PET-OMAD-S (machine-learned potential) gives Cd2MgSe3 (space group P3m1) a volume of 27.5 Å³ per atom. LAK gives rock-salt SnTe (space group Fm-3m) (+2% biaxial strain in the (001) plane) a volume of 36.3 Å³ per atom. In experiments on unstrained SnTe (Fm-3m), the volume is 31.11 Å³/atom (diffraction). PBE predicts that Sn3GeSi2N8 (space group Pm) (+1.5% biaxial strain in the (001) plane) has a volume of 14.2 Å³ per atom. MEAM (force field) predicts that Ni2Co4FeMn (space group P3m1) (-1% biaxial strain in the (0001) plane) has a volume of 11.1 Å³ per atom. PET-MAD-S 1.6 (machine-learned potential) gives Sn4C3Ge (space group P3m1) (+0.75% biaxial strain in the (11-20) plane) a volume of 18.8 Å³ per atom. PBEsol gives FeCu2SSe2 (space group P3m1) (-1% uniaxial strain along [11-20]) a volume of 17.5 Å³ per atom. MACE-MPA-0 (machine-learned potential) predicts that Na3SbSeS3 (space group R3m) (-1.5% biaxial strain in the (0001) plane) has a volume of 24.9 Å³ per atom. SevenNet-0 (machine-learned potential) gives MoGe2 (space group Pnma) (-1.5% biaxial strain in the (001) plane) a volume of 15.9 Å³ per atom. Experiment gives unstrained MoGe2 (Pnma) a volume of 15.65 Å³/atom (diffraction). optB88-vdW predicts that FeCdBaH6 (space group F-43m) has a volume of 11.0 Å³ per atom. GFN1-xTB (tight binding) predicts that Si2GeSn (space group P-4m2) has a volume of 24.9 Å³ per atom. PBE gives CoRu5Mo2 (space group Amm2) (+1% biaxial strain in the (010) plane) a volume of 14.0 Å³ per atom. SevenNet-l3i5 (machine-learned potential) predicts that Zn5STe4 (space group R3m) has a volume of 27.7 Å³ per atom.